HfGeO₄ (space group P4/nbm) / PBEsol (remark: doubtful) / mean atomic volume 10 Å³/atom [measured: HfGeO4 (I41/a): volume 10.34 Å³/atom (diffraction)]